Compound & Symmetry & Case & expt. & Theory & Remark & Result \\
\hline
orthorhombic ordered Ge0.5Si0.5O2 & Cmmm, no. 65 & - & - & r2SCAN meta-GGA & - & V/N 8.5 A^3/atom \\
monoclinic AlI6Sb & C2/m, no. 12 & - & - & r2SCAN+rVV10 & - & elastic shear modulus 6 GPa; Young's modulus 14 GPa \\
monoclinic N3OTi8 & C2/m, no. 12 & - & - & GGA-PBEsol & - & computed E_gap 0.00 eV \\
tetragonal Cd5OS4 & I-4m2, no. 119 & neutral Cd monovacancy (V_Cd) & - & r2SCAN+rVV10 & - & change in total cell magnetization due to one vacancy 0.00 μB \\
L12 Pt3Sc & - & - & - & r2SCAN meta-GGA & - & density 16.63 g/cm^3; E_hull (compound itself excluded from the hull) -134 meV per atom; cohesive energy per atom 6.37 eV per atom; density of states at the Fermi level 0.74 per eV per atom \\
monoclinic In2O16P4Sr3 & P21/c, no. 14 & (110) surface & - & r2SCAN meta-GGA & may be polar & surface energy σ 0.93 J m-2 \\
tetragonal Nb2W3 & I4/mmm, no. 139 & (112) surface & - & r2SCAN meta-GGA & - & work function φ 4.19 eV \\
monoclinic NbS4Se2Ta2 & Cm, no. 8 & (001) surface & - & r2SCAN meta-GGA & - & r2SCAN energy change on adsorption of NH3 without dissociation -0.07 eV \\
tetragonal As32Be16FeGe8Sn7 & P-4, no. 81 & - & - & r2SCAN meta-GGA & - & V/N 20.8 A^3/atom \\
ScInF6 & R-3 & start: r²SCAN & - & G0W0@r2SCAN & - & minimum over k of Ec(k) − Ev(k) in r2SCAN-based G0W0 10.52 eV; G₀W₀/r²SCAN gap difference Eg(direct) − Eg(fundamental) 0.00 eV \\
ZnIn2SnO6 & R3 & (11-20) surface & - & HSE06, as a correction to r2SCAN+rVV10 & from the mean of two faces 0.4 eV apart; about 0.8 eV less on a face of like energy; a learned potential puts a cut that couldn't be used 0.25 J/m² lower & IP_HSE06 8.35 eV; depth of the HSE06 conduction band edge below the vacuum level at the most stable surface 5.34 eV \\
anti-Th3P4-type La4Sb3 & - & - & volume = 31.89 Å³/atom (diffraction) & GGA-PBEsol & - & V/N 31.3 A^3/atom \\